DFT results

Crystal & Space group & Case & Theory & Computed band-gap energy [eV] & expt. \\
\hline
rhombohedral PbSnF$_4$ & R$\bar{3}$m, rhombohedral & - & HSE06 & 4.45 & PbSnF4 (fluorite, Fm-3m): band gap 3.5 eV (quenched to room temperature) \\
monoclinic ZrTe$_3$ & P2$_1$/m, monoclinic & - & LDA & 0.00 & band gap 0 eV (monoclinic, a metal, no gap) \\
orthorhombic TlAgS & Pnma, orthorhombic & - & HSE06 & 1.07 & - \\
YAB (YAl3(BO3)4) & R32 & - & r2SCAN+rVV10 & 6.08 & optical gap 7.29 eV (vacuum-ultraviolet transmission cutoff) \\
monoclinic ZnBe$_4$S$_5$ & C2, monoclinic & - & HSE06 & 4.10 & - \\
cubic perovskite CaTiO$_3$ & - & - & HSE06 & 3.43 & CaTiO3 (Pnma): band gap 3.4 eV (single crystal) \\
hexagonal HgO & - & start: r²SCAN & GW (G0W0@r2SCAN) & 2.52 & HgO (Pnma): band gap 1.9 eV (powder) \\
cubic Ca$_3$SnSe$_4$ & Pm$\bar{3}$m, cubic & - & r2SCAN+rVV10 & 0.22 & - \\